First-principles data

## NOCl [P21/c], at 6 GPa
r²SCAN+D3(BJ) results
remark: without LO-TO splitting
maximum zone-center phonon frequency (no LO-TO splitting): 2014 cm-1

## SeOF2 (seleninyl fluoride) [P1], at 2 GPa
r²SCAN+D3(BJ) results
remark: without LO-TO splitting
maximum zone-center phonon frequency (no LO-TO splitting): 1006 cm-1

## Cd1 Cu2 S1 Se3 Sn1 [Cm]
MACE-MPA-0 (machine-learned potential) results
remark: without LO-TO splitting
maximum zone-center phonon frequency (no LO-TO splitting): 283 cm-1

## Ba1 Mg2 O3 [Immm]
PET-OMAD-S (machine-learned potential) results
remark: without LO-TO splitting
maximum zone-center phonon frequency (no LO-TO splitting): 515 cm-1

## Hf1 O4 Sr2 [Pbam]
DFT-r2SCAN results
remark: without LO-TO splitting
maximum zone-center phonon frequency (no LO-TO splitting): 643 cm-1

## C3 Si2 Sn3 [Fmm2], on the lattice of Ge3Si2C3
DFT-r2SCAN results
remark: without LO-TO splitting
maximum zone-center phonon frequency (no LO-TO splitting): 933 cm-1

## Pb1 S2 Zn1 [Pmn21]
SevenNet-l3i5 (machine-learned potential) results
remark: without LO-TO splitting
maximum zone-center phonon frequency (no LO-TO splitting): 302 cm-1

## Pd3 Si1 [Pm-3m]
DFT-HSE06 results
remark: without LO-TO splitting
maximum zone-center phonon frequency (no LO-TO splitting): 245 cm-1

## InTe (indium monotelluride) [Fm-3m], +2.4% biaxial strain in the (111) plane, other dimensions held
DFT-HSE06 results
remark: without LO-TO splitting
maximum zone-center phonon frequency (no LO-TO splitting): 67 cm-1

## GePb2Si2C4Sn [P1]
PET-MAD-S 1.6 (machine-learned potential) results
remark: without LO-TO splitting
maximum zone-center phonon frequency (no LO-TO splitting): 730 cm-1

## Au3 Nb4 [P6/mmm]
MACE-MPA-0 (machine-learned potential) results
remark: without LO-TO splitting
maximum zone-center phonon frequency (no LO-TO splitting): 212 cm-1

## Hg2Be4S3Se3 [P3m1]
DFT-r2SCAN results
remark: without LO-TO splitting
maximum zone-center phonon frequency (no LO-TO splitting): 645 cm-1

## Ag1 Ca10 Cu1 [I4/mmm]
DFT-r2SCAN results
remark: without LO-TO splitting
maximum zone-center phonon frequency (no LO-TO splitting): 181 cm-1

## Ag2 Al3 Sc1 [P6/mmm], on the lattice of ScCu2Al3
DFT-r2SCAN results
remark: without LO-TO splitting
maximum zone-center phonon frequency (no LO-TO splitting): 547 cm-1

## Ag1 Ni2 Sb1 [Fm-3m]
DFT-HSE06 results
remark: without LO-TO splitting
maximum zone-center phonon frequency (no LO-TO splitting): 194 cm-1

## MoP (molybdenum phosphide) [P-6m2], +2% biaxial strain in the (11-20) plane
HISS results
remark: without LO-TO splitting
maximum zone-center phonon frequency (no LO-TO splitting): 420 cm-1
measured: unstrained MoP (P-6m2): highest zone-centre phonon = 409 cm⁻¹ (single crystal, Raman at room temperature)